First-principles data

LAK gives NiAuPd₃Ag (P6̄m2, #187) (remark: doubtful: it includes the strain energy of another functional's geometry) a formation energy of 0.17 eV per atom. PBEsol predicts that Ca₂Pd₂Zn (Immm, #71) has an average DOS within approximately ±0.2 eV of the Fermi level of 0.410 states/eV per atom, a G_VRH of 29.97 GPa, a Young's modulus E in the Hill approximation of 78.79 GPa, a Poisson's ratio ν_H in the Hill approximation of 0.314, an isotropic aggregate V_P of 4.387 km s⁻¹ and a v_t (polycrystal) of 2.283 km s⁻¹. HSEsol predicts that Cd3ZnS3Se (P4/mmm) has a theoretical band gap of 0.00 eV. LDA (VWN) gives TiIrGe (P6̄m2, #187) a theoretical band gap of 0.00 eV. Experimentally, TiIrGe (Pnma) has a band gap of 0 eV (a metal, no gap). AM05 gives AuTlTe₂ (I4̄2d, #122) an average DOS within approximately ±0.2 eV of the Fermi level of 0.142 states/eV per atom. rVV10 predicts that β-oxygen (O) (-1% biaxial strain in the (0001) plane) (remark: doubtful: two programs disagree under rVV10) has a cell volume per atom of 17.4 Å3/atom. HSE06 predicts that YGeTaO6 (P-31m) has a cell volume per atom of 12.2 Å3/atom. r²SCAN predicts that CsTlAg₂Br₄ (I222, #23) has an electron effective mass of 1.54 m0. r²SCAN+D3(BJ) predicts that FeO4 (I-42m) has a B_0 of 17 GPa. HSEsol gives Sc₂Se₃ (scandium(III) selenide) (Fddd, #70) (+1% biaxial strain in the (001) plane) a theoretical band gap of 1.40 eV. Measurements on unstrained Sc2Se3 (Fddd) find a band gap of 2.13 eV. PBEsol predicts that Sc₈Si₄TeSe₃ (R3̄m, #166) has a cell volume per atom of 20.4 Å3/atom. r²SCAN predicts that Mn₂Au₄Ag₃ (C2/m, #12) has an average DOS within approximately ±0.2 eV of the Fermi level of 0.295 states/eV per atom, a spin polarisation in the vicinity of the Fermi level of -14.14 % and a highest spin moment of any atom of 4.381 μB. sX-LDA gives Mo₂VS₄Se₂ (P3m1, #156) a net spin moment of 0.11 μ_B/atom. HSE06 gives BaCr₃O₄ (Cmmm, #65) (on the lattice of BaMn3O4) a highest spin moment of any atom of 3.566 μB. WC predicts that Y₂CN₂O₂ (P6₃/mmc, #194) has a formation energy of -2.27 eV per atom. PET-OMat-S (machine-learned potential) predicts that CdHgZn₂Te₄ (Cm, #8) has a G_VRH of 16.13 GPa, a Young's modulus E in the Hill approximation of 42.31 GPa, a Poisson's ratio ν_H in the Hill approximation of 0.311, an isotropic aggregate V_P of 3.134 km s⁻¹, a v_t (polycrystal) of 1.640 km s⁻¹ and a Debye temperature derived from elastic moduli of 170.2 K. LDA gives Al₄GaNP₄ (Imm2, #44) an electron effective mass of 0.20 m0. PBEsol predicts that RhPd (I4₁/amd, #141) (+3% uniaxial strain along [001], other dimensions held) has a theoretical band gap of 0.00 eV. r²SCAN gives Fe3Al2Si4 (Cmcm) a unit-cell parameter a of 3.626 Å, a b lattice parameter of 12.12 Å, a lattice parameter c of 9.976 Å, a D_calc of 5.057 g/cm3 and an avg. NN distance r_NN of 2.352 Å. When Fe3Al2Si4 (Cmcm) is measured, a = 3.669, b = 12.385, c = 10.147 Å (293 K, diffraction, on the paper's own axes). r²SCAN predicts that InAl5P3Sb3 (P3m1) has a formation energy of -0.35 eV per atom. MACE-MPA-0 (machine-learned potential) predicts that Y4LaSb5 (I4/m) (remark: without LO-TO splitting) has a maximum zone-center phonon frequency (no LO-TO splitting) of 160 1/cm. PBEsol gives CdTiO₃ (cadmium titanate) (I4/mcm, #140) an electron effective mass of 0.32 m0. PBEsol gives V2CoGa (Ama2) an average DOS within approximately ±0.2 eV of the Fermi level of 0.909 states/eV per atom. PBEsol predicts that NaLiTlPO₄ (I4̄, #82) has a theoretical minimum vertical band gap of 3.580 eV. r²SCAN+D3(BJ) predicts that Sb₄SSe₃Te₂ (R3m, #160) has a m_h* (harmonic average over directions) of 0.507 m0. PBEsol gives CaTaNO₂ (P4mm, #99) a formation energy of -2.39 eV per atom. HSE06+D3(BJ) gives C14N2H6SeO (P1) a cell volume per atom of 10.5 Å3/atom. HSE06+D3 gives CF4 (Cmc21) (at 1 GPa) a theoretical band gap of 12.01 eV. WC gives CuPN2 (I-42d) (-0.8% uniaxial strain along [001]) a theoretical band gap of 1.83 eV. r²SCAN predicts that YPt2Pb (P63/mmc) has a D_calc of 13.51 g/cm3, an avg. NN distance r_NN of 2.865 Å, a unit-cell parameter a of 4.639 Å, a lattice parameter c of 9.048 Å and an average Pb-site bond length (6 nearest neighbors) of 2.811 Å. optB86b-vdW gives LaNi₂B₂C (lanthanum nickel borocarbide) (I4/mmm, #139) (on the lattice of UNi2B2C) an average DOS within approximately ±0.4 eV of the Fermi level of 0.437 states/eV per atom. PET-OMAD-S (machine-learned potential) gives Ru₇Pb₃ (C2/m, #12) a cell volume per atom of 16.1 Å3/atom.